Computed values

Compound, Symmetry, Case, Theory, Remark, Highest zone-center phonon frequency [cm-1], measured
CaMg2Bi2, P-3m1, +1.5% uniaxial strain along [0001], LDA, without LO-TO splitting, 238, -
GaBPSb, P3m1, -1.6% biaxial strain in the (10-10) plane, PET-MAD-S 1.6 (machine-learned potential), without LO-TO splitting, 699, -
CuMgPBr, P4/mmm, -, PET-OMat-S (machine-learned potential), without LO-TO splitting, 293, -
SiO2, Pna21, +0.8% uniaxial strain along [001], BKS (force field), doubtful: it relaxed to a cell whose proportions differ from the given one's by over 8%; without LO-TO splitting, 1262, unstrained SiO2 (P42/mnm): highest zone-centre phonon 966.2 cm⁻¹ (Raman)
Li7Au2N3, R-3m, -, PBE, without LO-TO splitting, 745, -
NiO, P42/mmc, +2% uniaxial strain along [100], PBE, without LO-TO splitting, 645, "unstrained NiO (R-3m): highest zone-centre phonon 398.6 cm⁻¹ (295 K, infrared reflectivity)"
ZrHfN2, P-6m2, -, PBEsol, without LO-TO splitting, 656, -
wurtzite zinc sulfide, -, -, PET-OMAD-S (machine-learned potential), without LO-TO splitting, 337, ZnS (F-43m): highest zone-centre phonon 276.9 cm⁻¹ (inelastic neutron scattering at room temperature)
rock-salt tin telluride, -, "+2% biaxial strain in the (001) plane, other dimensions held", PBEsol, without LO-TO splitting, 25, "unstrained SnTe (rock salt, Fm-3m): zone-centre TO phonon 3.2 meV (4 K)"
Au2LiNaSe2, P4mm, -, WC, without LO-TO splitting, 219, -
LuInGa2O6, Cm, -, MACE-MPA-0 (machine-learned potential), without LO-TO splitting, 680, -
alumotantite (aluminum tantalate), -, -0.8% biaxial strain in the (010) plane, MACE-MPA-0 (machine-learned potential), without LO-TO splitting, 826, -
Sn2OsLiO6, Fm-3m, -, PBE, without LO-TO splitting, 771, -
Ni3Co3FeMn, P-4m2, -, MEAM (force field), without LO-TO splitting, 298, -
Hg3S2Se, P3m1, -, MACE-MPA-0 (machine-learned potential), without LO-TO splitting, 254, -
2H-silicon carbide, -, -0.75% biaxial strain in the (0001) plane, EDIP (force field), without LO-TO splitting, 1104, "unstrained SiC (3C (zinc blende), F-43m): highest zone-centre phonon 797.5 cm⁻¹ (292 K, FTIR reflectance)"